DFT results

Mg$_2$TeS [Cm] | PBEsol | highest zone-centre vibration of the computed cell 332.8 cm⁻¹ | energy of mixing from MgTe and MgS in the F-43m structure 28.57 meV/atom
γ-indium(II) selenide [R3m], (0001)-plane biaxial strain: -2% | PET-OMat-S+D3(BJ) (machine-learned potential) | volume 28.6 Å³ per atom
Ga$_3$AlP$_4$ [P3m1] | PET-MAD-S 1.6+D3(BJ) (machine-learned potential) (remark: without LO-TO splitting) | highest zone-center phonon 459 cm⁻¹
HgMgZnS3 [Cm] | GAM | volume 23.8 Å³ per atom
CuRh$_2$Hf [P4/mmm] | optPBE-vdW | formation energy -0.68 eV per atom
AlRuSr$_2$O$_6$ [Fm$\bar{3}$m], (001)-plane biaxial strain: +1.5% | MS1 (remark: not the ground state) | largest spin moment on one atom 1.943 μB | energy relative to the unstrained cell 4.598 meV/atom | mean in-plane stress, positive in tension 4.434 GPa
WO$_2$ (tungsten(IV) oxide) [Fm$\bar{3}$m], (001)-plane biaxial strain: +1% | r2SCAN | volume 9.9 Å³ per atom; vs expt.: unstrained WO2 (P21/c): volume 11.09 Å³/atom (diffraction)
V$_3$Nb$_3$Hf$_2$S$_{12}$ [P1] | r2SCAN | volume 20.5 Å³ per atom
Cu$_2$GeSSe$_2$ [Cmc2$_1$] | B3LYP | calculated smallest direct gap 1.256 eV
Zn$_3$Hg$_2$Se$_4$Te [R3m], at a pressure of 4 GPa | PBEsol | lowest optical phonon at the zone centre (negative if imaginary) 10.42 cm⁻¹
AlIn$_3$P$_4$ [R3m] | PBEsol | lattice constant a 4.083 Å | lattice constant c 40.03 Å | density 4.269 g/cm³ | mean distance to the nearest neighbour 2.472 Å | shortest distance from P to its first shell of neighbours 2.358 Å | longest distance from P to its first shell of neighbours 2.556 Å
WTaNb [Imma] | PBEsol | bulk modulus 226 GPa